Simulation summary

Task: estimate the r²SCAN result for RbUO3Cl (space group P21/m).
Answer: E_form -2.9 eV/atom

Task: estimate the r²SCAN result for Cr3Zn2C (space group P4132) (NM calculation).
Answer: calculated band gap 0.0 eV

Q: What does r²SCAN+rVV10 give for Li2ZnI4 (space group Pmn21)?
A: The net magnetization is 0.0 Bohr magnetons per atom.

Task: estimate the strained cells' stresses (PBEsol) result for Sm2O2S (space group P-3m1) (temperature: 300, carriers: holes, doping: 19).
Answer: longitudinal modulus used as AMSET input 208 GPa

Q: What does r²SCAN+rVV10 give for TlReO4 (space group I41/a)?
A: The static k value is 9.

Q: What does r²SCAN give for SrMn2Bi2 (space group P-3m1)?
A: The DOS effective mass of electrons m_de is 2.29 m₀, the effective electron mass m_n* in the direction of lowest mass is 0.65 m₀, the effective electron mass m_n* in the direction of largest mass is 1.59 m₀, the vertical energy gap from the conduction band edge to the next band up is 0.80 eV, the hole density-of-states effective mass is 0.79 m₀ and the m_h* along the lightest direction is 0.29 m₀.

Task: estimate the PBE result for Lu3Mg3RhPd2 (space group P-62m) (wavelength: 633, thickness: 10).
Answer: minimum principal-axis plasma energy ħω_p,min 3.01 eV

Q: What does rev-vdW-DF2 give for GeCl4 (space group P-43m)?
A: The mass density is 2.40 g cm⁻³ and the energy above the lowest-energy combination of other phases is 17 meV per atom.

Task: estimate the r²SCAN result for K2S2O7 (space group C2).
Answer: atomic volume 17 Å³/atom
In the lab, K2S2O7 (C2/c) shows a volume of 14.95 Å³/atom (diffraction).

Q: What does r²SCAN give for corundum-type In2O3?
A: The high-frequency dielectric constant is 4.47, the lowest optical phonon frequency ω_opt(Γ) is 128 1/cm and the highest zone-centre vibrational frequency including the LO shift is 611 1/cm.
In the lab, In2O3 (Ia-3) shows an electronic permittivity of 4.5.

Q: What does PBE give for Rh2HgBi3 (space group Fmm2)?
A: The E_form is -0.1 eV/atom.

Task: estimate the r²SCAN, with a core hole result for ThRhP (space group P63/mmc) (element: Rh).
Answer: site-averaged rhodium 3d5/2 XPS binding energy calculated with a core hole 307.23 eV and span of 3d5/2 XPS binding energies over all rhodium sites 0.00 eV